With vdW-DF2, we obtain for tetragonal INSn in P4/nmm (in the CeNI lattice) a density of states within about 0.2 eV of the Fermi level of 0.982 states/eV per atom.
With r2SCAN meta-GGA, we obtain for AuGeAs2 in C2/m (+1.5% biaxial strain in the (010) plane) (remark: without LO-TO splitting) a highest zone-center phonon frequency of 259 cm-1.
When unstrained WO3 (P21/c) is measured, the band gap is 2.7 eV. Calculations on tetragonal tungstia in P4/ncc (+2% (001) biaxial strain) with HSE06 hybrid DFT yield a theoretical band gap of 1.70 eV.
Calculations on cubic CoRuW6 in Pm-3 with r2SCAN meta-GGA yield a formation energy of 0.18 eV/atom.
Experiment gives TiO2 (anatase, I41/amd) a smallest direct gap of 3.98 eV (experiment quoted from earlier work). With QSGW, we obtain for baddeleyite-type titanium(IV) oxide a theoretical smallest direct gap of 4.552 eV.
Calculations on tetragonal AuGeYZn2 in I4mm with PET-OMat-S (machine-learned potential) yield a lowest optical phonon at the zone centre (negative if imaginary) of 61.73 cm⁻¹.
Calculations on orthorhombic Ni2PdSn in Cmcm (in the Ni2AuSn lattice) with HISS yield a density of states within about 0.2 eV of the Fermi level of 0.375 states/eV per atom.
Calculations on cubic GeHfIrLi in F-43m with DFT (PBEsol) yield a bulk modulus of 166 GPa.
With DFT-LDA, we obtain for monoclinic PbSSeSn in P2/m (uniaxial strain ε = -0.5% along [100]) an energy relative to the unstrained cell of 0.126 meV/atom and a uniaxial stress, positive in tension of -0.313 GPa.
With DFT (PBEsol), we obtain for LiCaAs in P-6m2 an elastic constant C33 of 101.1 GPa, an elastic constant C44 of 16.78 GPa, a Poisson's ratio (Hill average) of 0.235, a longitudinal speed of sound in a polycrystal of 5.090 km/s, a transverse speed of sound in a polycrystal of 2.995 km/s and an elastic Debye temperature of 358.6 K.
Calculations on orthorhombic As2BaCu in Cmcm (-1% (001) biaxial strain) with HSE06 hybrid DFT yield a density of states within about 0.2 eV of the Fermi level of 0.231 states/eV per atom.
With HSE06 hybrid DFT, we obtain for monoclinic KLa2O6Ru in C2/m (remark: not the ground state) a density of 5.641 g/cm³, a mean distance to the nearest neighbour of 2.085 Å, a lattice constant a of 10.20 Å, a lattice constant b of 5.778 Å, a lattice constant c of 5.869 Å and a β of the conventional cell of 118.9 °.